Simulation summary

monoclinic ordered CsRb$_{2}$Au$_{3}$Sb$_{0.5}$As$_{1.5}$ in Pm was studied in DFT-r2SCAN (remark: doubtful: it includes the strain energy of another functional's geometry), where its mixing energy relative to CsRb$_{2}$Au$_{3}$Sb$_{2}$ and CsRb$_{2}$Au$_{3}$As$_{2}$ in the R$\bar{3}$m structure equals 2.269 meV per atom. Nb at the Ti position (Nb$_{\mathrm{Ti}}$) (12-fold site) in monoclinic Ti$_{4}$Ga$_{2}$AlGe$_{5}$ in C2 (sublattice concentration 1/16) was studied in DFT-PBEsol, where its D(E) averaged from about 0.4 eV below to about 0.4 eV above E$_{F}$ equals 0.440 states/eV per atom. Ta at a substitutional site (Ta$_{\mathrm{W}}$) in α-W (sublattice concentration 1/32) was studied in AM05 (remark: doubtful: it includes the strain energy of another functional's geometry), where its substitution energy E$_{sub}$ equals -0.47 eV. Within DFT-HSE06, the (11$\bar{2}$0) surface of rhombohedral Ba$_{2}$Au$_{3}$ in R$\bar{3}$m (d$_{slab}$ = 11.9 Å) (remark: doubtful: it includes the strain energy of another functional's geometry) is found to have a surface formation energy of 0.53 J/m². Fe at the vanadium position (Fe$_{\mathrm{V}}$) in trigonal Nb$_{4}$VC$_{2}$N$_{3}$ in P3m1 (sublattice concentration 1/4) was studied in vdW-DF3-opt1, where its D(E) averaged from about 0.4 eV below to about 0.4 eV above E$_{F}$ equals 0.399 states/eV per atom. Within DFT-PBEsol, triclinic ordered In$_{1.5}$Al$_{1.5}$N$_{2}$P in P1 is found to have a computed energy gap between occupied and unoccupied states of 0.000 eV. A neutral Zn-on-Sn antisite in CdZn3Sn2O8 in R-3m (28-atom cell) was studied in DFT-PBEsol, where its net μ$_{spin}$ per cell equals 2 μ_B and its highest spin magnetic moment among all atomic sites equals 0.289 μ_B. A neutral O interstitial (O$_{\mathrm{i}}$) in tetragonal Ba$_{9}$SrCa$_{2}$ in P4/mmm (24-atom supercell, referenced to the pure elements) was studied in DFT-r2SCAN (remark: doubtful: two programs disagree under PBEsol), where its defect formation enthalpy ΔH$_{f}$ equals -5.43 eV. Within DFT-PBEsol, Hg substituting for Ga in Y2ScGa2 in P4/mbm (1 in 12) is found to have a D(E) averaged from about 0.4 eV below to about 0.4 eV above E$_{F}$ of 1.061 states/eV per atom. tetragonal CaPt$_{2}$GeSi in P4/nmm was studied in DFT-HSE06, where its D(E) averaged from about 0.4 eV below to about 0.4 eV above E$_{F}$ equals 0.360 states/eV per atom. Within AM05, a neutral K vacancy (V$_{\mathrm{K}}$) in tetragonal KBa$_{2}$BiO in P4/mmm (40-site supercell) is found to have a computed maximum bandgap in the neighbourhood of the Fermi energy of 0.240 eV and a computed energy gap between occupied and unoccupied states of 0.000 eV. Within r²SCAN+rVV10, a two-dimensional crystal of rhombohedral MgI$_{2}$ in R$\bar{3}$m (1-layer-thick film) is found to have a cleaving energy of 0.18 J/m². Within DFT-r2SCAN, C at the O position (C$_{\mathrm{O}}$) (next to 4 Ca) in cubic pyrochlore Ca$_{2}$Nb$_{2}$O$_{7}$ (sublattice concentration 1/28) is found to have an a-axis lattice constant of 10.48 Å, an average distance from the dopant site to its 4 nearest neighbors of 2.394 Å and a change in average atomic volume of 1.008 %. Within DFT-PBEsol, orthorhombic ScTiNi$_{4}$AlGa in Imm2 is found to have a computed energy gap of 0.00 eV. Within LDA+SOC, Se at the P position (Se$_{\mathrm{P}}$) (next to 4 B) in tetragonal InB$_{3}$P$_{4}$ in P$\bar{4}$m2 (25% Se substitution) is found to have a D(E) averaged from about 0.4 eV below to about 0.4 eV above E$_{F}$ of 0.310 states/eV per atom. A film, in (001) orientation, of PtCu$_{2}$ (thickness ≈ 11 Å, Ni substituted for the outermost Cu) was studied in DFT-PBEsol, where its D(E) averaged from about 0.2 eV below to about 0.2 eV above E$_{F}$ equals 1.198 states/eV per atom, its spin polarization P close to the Fermi level equals -54.10 % and its highest spin magnetic moment among all atomic sites equals 0.570 μ_B. Within DFT-r2SCAN, Se substituting for As in Ga2AsSb in I-42d (1 in 8) is found to have an a-axis lattice constant of 5.944 Å, a length of lattice vector c of 11.80 Å, an average distance from the dopant site to its 4 nearest neighbors of 2.586 Å and a change in average atomic volume of 1.506 %. orthorhombic Cd$_{6}$STe$_{5}$ in C222 was studied in DFT-r2SCAN, where its a-axis lattice constant equals 6.447 Å, its lattice parameter b equals 19.29 Å and its length of lattice vector c equals 6.446 Å. The (10$\bar{1}$0) surface of hexagonal CoIn$_{8}$ in P$\bar{6}$2m (d$_{slab}$ = 20.2 Å) was studied in HISS, where its D(E) averaged from about 0.2 eV below to about 0.2 eV above E$_{F}$ equals 0.375 states/eV per atom. The (100) surface of orthorhombic ordered CdSe$_{0.4}$Te$_{0.6}$ in Imm2 (d$_{slab}$ = 6.7 Å) was studied in DFT-r2SCAN, where its surface formation energy equals 0.32 J/m². Br at the Se position (Br$_{\mathrm{Se}}$) in monoclinic PbSnSSe in P2$_{1}$/m (sublattice concentration 1/8) was studied in TASK (remark: doubtful: the cells may differ in a second way, such as a distortion that only some of them made, so their differences needn't come from the stated change), where its computed maximum bandgap in the neighbourhood of the Fermi energy equals 1.030 eV and its computed energy gap between occupied and unoccupied states equals 0.000 eV. Within DFT-HSE06, VGeO4 in I41md is found to have a ΔE$_{f}$ of -2.19 eV atom⁻¹. Nb at the Fe position (Nb$_{\mathrm{Fe}}$) in cubic Co$_{2}$FeSi in Fm$\bar{3}$m (sublattice concentration 1/8) was studied in DFT-r2SCAN, where its substitution energy E$_{sub}$ equals 0.55 eV. triclinic ordered ZrBr$_{0.5}$Cl$_{1.5}$I$_{2}$ in P1 was studied in rev-vdW-DF2, where its average electron effective mass equals 2.57 mₑ. A two-dimensional crystal of trigonal ZnIn$_{2}$Se$_{4}$ in P3m1 (layer count 2) was studied in PET-OMat-S+D3(BJ) (machine-learned potential), where its cleaving energy equals 0.53 J/m². The (10$\bar{1}$0) surface of hexagonal Mn$_{3}$Ga in P6$_{3}$/mmc (d$_{slab}$ = 4.4 Å) was studied in DFT-r2SCAN (remark: not the ground state; doubtful: it includes the strain energy of another functional's geometry), where its surface formation energy equals 1.90 J/m². The (110) surface of tetragonal CaMoO$_{4}$ in I4$_{1}$/amd (d$_{slab}$ = 10.4 Å) was studied in DFT-PBEsol, where its electron affinity (EA) equals 4.02 eV. Within DFT-HSE06, rock-salt ZnO in Fm-3m is found to have a computed maximum bandgap in the neighbourhood of the Fermi energy of 2.657 eV and a computed energy gap between occupied and unoccupied states of 2.657 eV. Experimentally, ZnO (wurtzite, P63mc) has a band gap of 3.38 eV. Within vdW-DF2, the (110) surface of RuCo4Ni in Amm2 (6.4 Å film) is found to have a magnetization M of 1.31 μB/atom. The (100) surface of LaAu2GaSi in P4/nmm (10.8 Å film) was studied in HISS, where its D(E) averaged from about 0.2 eV below to about 0.2 eV above E$_{F}$ equals 0.343 states/eV per atom. Within PET-OMat-S (machine-learned potential), the (001) surface of Pd6NiAl2 in Fmmm (12.0 Å film) is found to have a surface formation energy of 1.42 J/m². Within DFT-PBEsol, Mg2RuIn in P63/mmc is found to have a lowest Γ-point phonon frequency excluding acoustic modes (imaginary reported as negative) of 66.75 cm^-1.